DFT results

| compound | symmetry | case | theory | remark | result | measured |
|---|---|---|---|---|---|---|
| tetragonal ordered Zn0.5Cd0.5O | P4/mmm, No. 123 | - | PBE | - | density 7.232 g/cm3; average nearest-neighbor distance 2.287 angstrom; average distance from Cd to its 6 nearest neighbors 2.292 angstrom; average distance from Zn to its 6 nearest neighbors 2.292 angstrom | - |
| monoclinic ordered W0.5Mo0.5Te2 | C2/m, No. 12 | two-dimensional crystal, 1 layer | rev-vdW-DF2 | - | cleavage energy Ecl 0.35 J m⁻² | - |
| hexagonal Mn3Sn | P63/mmc, No. 194 | - | vdW-DF-C09 | doubtful | electronic density of states near the Fermi level (within about 0.2 eV) 1.073 states/eV per atom; spin polarisation near the Fermi level 30.41 % | - |
| ZnCd4S4Te | I-4m2 | - | AM05 | doubtful: the pseudopotential, basis or grid may have caused an error | conduction-band effective mass 0.10 m0 | - |
| C40 tantalum disilicide | P6222, No. 180 | - | PBEsol | - | electronic density of states near the Fermi level (within about 0.4 eV) 0.300 states/eV per atom | - |
| rhombohedral Li2MgMnPd4 | R-3m, No. 166 | In at the Pd position (next to 4 Li, 1 Mg, 3 Mn and 6 Pd), 25% In | PBEsol | - | electronic density of states near the Fermi level (within about 0.4 eV) 0.445 states/eV per atom; spin polarisation near the Fermi level -17.71 %; net magnetic moment of the simulation cell (spin only) 3.941 μ_B; highest spin moment of any atom 3.603 μ_B | - |
| trigonal TiCrSb2 (11-20) surface | P-3m1, No. 164 | 6.1 Å film | PBEsol | - | electronic density of states near the Fermi level (within about 0.2 eV) 0.646 states/eV per atom; spin polarisation near the Fermi level 11.52 %; highest spin moment of any atom 3.085 μ_B | - |
| scheelite SrWO4 | I41/a | neutral W interstitial, 24-atom cell, from the pure elements | PBE | doubtful: it includes the strain energy of another functional's geometry | defect formation energy 5.13 eV | - |
| trigonal HfSSe | P-3m1, No. 164 | two-dimensional crystal, 1 layer | HSE03 | doubtful | E_vac − E_CBM 4.85 eV | - |
| cubic ordered Cd0.25Hg0.75Te | P-43m, No. 215 | - | MACE-MPA-0 (machine-learned potential) | - | ΔE_mix vs. F-43m CdTe and F-43m HgTe 1.410 meV atom⁻¹ | - |
| B3 magnesium selenide (110) surface | - | 10.5 Å film | rSCAN | - | E_vac − E_CBM 3.19 eV | - |
| orthorhombic ordered Si0.5Ge0.5 | Pmma, No. 51 | In at the Si position, 1 in 16 | GFN1-xTB (tight binding) | - | calculated E_LUMO − E_HOMO 0.000 eV | - |
| α-Zr | P63/mmc | (0001) surface, 10.3 Å film | PBEsol | doubtful: it includes the strain energy of another functional's geometry | γ_surf 1.76 J m⁻² | Zr (α (hcp), P63/mmc): mean surface energy = 1.9 J/m² |
| hexagonal Sc3NTe3 | P-62m, No. 189 | S at the N position, 1 in 4 | PET-OMat-S (machine-learned potential) | - | substitution energy 0.60 eV | - |
| cubic potassium fluorosilicate (110) surface | - | 5.7 Å film | PBE0@PBE | - | calculated direct band gap 9.659 eV | bulk K2SiF6 (Fm-3m): optical gap = 9.6 eV (powder, 7.3 K, exciton peak in synchrotron VUV luminescence excitation spectrum) |
| rhombohedral arsenic selenide (As2Se3) | R-3m, No. 166 | two-dimensional crystal, 1 layer | HSE06 | - | calculated VBM–CBM gap 1.24 eV | bulk As2Se3 (amorphous): optical gap = 1.8 eV (approximate) |